DFT results

formula; space group; case; observed; theory; remark; result
GeSi2; C2/m; (001) surface, 19.2 Å film, hydrogen-capped; -; HSE06@PBE; -; ionization potential 4.81 eV
clinopyroxene MgGeO3; C2/c; (001) surface, 7.7 Å film; bulk MgGeO3 (Pbca): optical gap 5.68 eV (polycrystal, 295 K, diffuse reflectance); HSEsol; doubtful: the cells may differ in a second way, such as a distortion that only some of them made, so their differences needn't come from the stated change; calculated min. direct gap 3.416 eV
Ga3AlSb4; Pm, No. 6; aluminum-site germanium (GeAl) (site 1 of 2), 1 out of 4; -; PBE+D3(BJ); doubtful: it includes the strain energy of another functional's geometry; substitution energy 0.82 eV
Sn3MgO4; Amm2, No. 38; sheet, 1-layer; -; vdW-DF; doubtful; electron affinity 1.83 eV
Pt2GeSi; P2_1/m, No. 11; (010) surface plane, 5.5 Å thick film; -; r²SCAN; -; calculated bandgap 0.00 eV
CdMgTe2; P3m1, No. 156; tellurium-site antimony (SbTe) (next to 3 Cd and 1 Mg), +1.6% biaxial strain in the (0001) plane, 1/18 doping; -; mBJ; -; "total spin magnetic moment of the cell 1 μB; maximum atom-resolved spin moment 0.210 μB"
H4MgCdO4; C2/m, No. 12; -; -; vdW-DF-C09; -; formation energy per atom -1.53 eV per atom
SnGe; P2_1/m, No. 11; (010) surface plane, 8.8-Å-thick slab passivated with hydrogen; -; r²SCAN; -; ionization potential 4.66 eV